Computed values

crystal	space group	case	theory	remark	result	expt.
BaAg2SiSe2Te2	C2	-	HSE06	-	closest atom–atom distance 2.270 Å	-
cadmium tin selenide (CdSn4Se5)	I4/m, #87	(100) face, 18.6-Å-thick slab	r2SCAN	-	ionisation energy 4.4 eV	-
barium cobalt fluoride (BaCo2F6)	P-31m, #162	(11-20) face, 8.0-Å-thick slab	HSE06	-	electron affinity (EA) 2.2 eV	-
Cl2IK(001) slab	C2/c, #15	4.3-Å-thick slab	LDA	-	calculated E_gap 2.5 eV	-
B2Ba2MgO6	R-3m, #166	Si substitutional on B (Si_B), dopant: Si, 25%	AM05	-	net spin magnetic moment per cell 1 Bohr magnetons; largest atomic spin magnetic moment 0.066 Bohr magnetons	-
Cl6KNa2Sb	R3, #146	Pb substitutional on Na (Pb_Na) (site 1 of 2), 1 in every 8 substituted	LDA	doubtful: it includes the strain energy of another functional's geometry	ΔE_sub 3.3 eV	-
orthorhombic BaSi2	Pnma	F substituting for Si (site 1 of 3), 3.12% F	HLE17	-	net spin magnetic moment per cell 1.003 Bohr magnetons	-
PdAgSn2	P-3m1	(10-10) surface, 10.8 Å film	HSE06	-	density of electronic states g(E) within roughly 0.2 eV on either side of the Fermi level 0.465 states/eV per atom	-
cesium potassium rhodium chloride (Cs2KRhCl6)	Fm-3m, #225	-	PBEsol	without LO-TO splitting	top zone-centre optical mode 327 cm-1	-
SrMg2Ti2O7	Imm2	neutral Mg-on-Ti antisite, 24-atom cell, from the pure elements	PBEsol	-	formation energy 6.1 eV	-
chalcostibite CuS2Sb	-	W substitutional on Cu (W_Cu), 1 in every 8 substituted	OFR2	doubtful: it includes the strain energy of another functional's geometry	ΔE_sub 2.2 eV	-
cubic GaSe8V4(001) slab	-	10.0-Å-thick slab	HSE06	doubtful: the cells may differ in a second way, such as a distortion that only some of them made, so their differences needn't come from the stated change	ionisation energy 6.3 eV	-
La-Fe-Sn compound LaFeSn3	I4mm, #107	(100) face, 4.7-Å-thick slab	HSE06	-	work function 3.8 eV	-
NbSn3S8	-	Sb substituting for Nb in a sheet, 1 in 4	HSE06	doubtful: it includes the strain energy of another functional's geometry	ΔE_sub 1.9 eV	-
Sr-Au-Bi compound SrAuBi	P63mc, #186	-	PBEsol	-	unit-cell parameter a 4.820 Å; lattice parameter c 8.481 Å	a = 4.782, c = 8.64 Å (single crystal, 110 K, synchrotron single-crystal X-ray diffraction)
zirconium tantalum molybdenum carbide (Zr2Ta2MoC5)	Cm, #8	-	r2SCAN+SOC	-	density of electronic states g(E) within roughly 0.4 eV on either side of the Fermi level 0.290 states/eV per atom	-
platinum silver telluride (Pt2AgTe3)	P-3m1, #164	-	PBEsol	-	density of electronic states g(E) within roughly 0.4 eV on either side of the Fermi level 0.370 states/eV per atom; polycrystalline shear modulus in the Voigt-Reuss-Hill approximation 21.82 GPa; E_VRH 58.74 GPa; second-order elastic constant C11 109.4 GPa; second-order elastic constant C12 46.14 GPa; second-order elastic constant C13 49.61 GPa	-
Mg-Zr-Cu compound MgZr4Cu	P4/mmm, #123	(110) face, 8.8-Å-thick slab	r2SCAN	doubtful: the average over energy may be far from the value at the Fermi level itself, and can even change the other way	density of electronic states g(E) within roughly 0.2 eV on either side of the Fermi level 1.024 states/eV per atom	-
GaAl6P4As3	R3m	neutral As vacancy (site 1 of 3), 42-atom cell	HSE06	doubtful	calculated maximum bandgap in the neighbourhood of the Fermi energy 0.970 eV; net spin magnetic moment per cell 1 Bohr magnetons	-
Ru-Ir-Co compound RuIr2Co2	-	(0001)-oriented film, around 10 Å in thickness, indices relative to the ordered structure's axes	PBEsol+SOC	-	work function 5.5 eV	-
niobium nickel phosphide (Nb4NiP)	P4/mcc, #124	(101) face, 5.8-Å-thick slab	HSE06	doubtful: it includes the strain energy of another functional's geometry	E_surf 2.5 J/m²	-
C2GeSi2Sn3	P1, #1	-	HSE06	doubtful: it includes the strain energy of another functional's geometry	formation energy 0.5 eV per atom	-
SrLaAgIn	-	(110) film, about 8 Å thick, with Ga for the outermost In	optB86b-vdW	-	work function 3.2 eV	-
pyrite-type GeN2	-	-	HSE06	-	calculated maximum bandgap in the neighbourhood of the Fermi energy 3.853 eV; calculated E_gap (HOMO-LUMO) 3.853 eV	-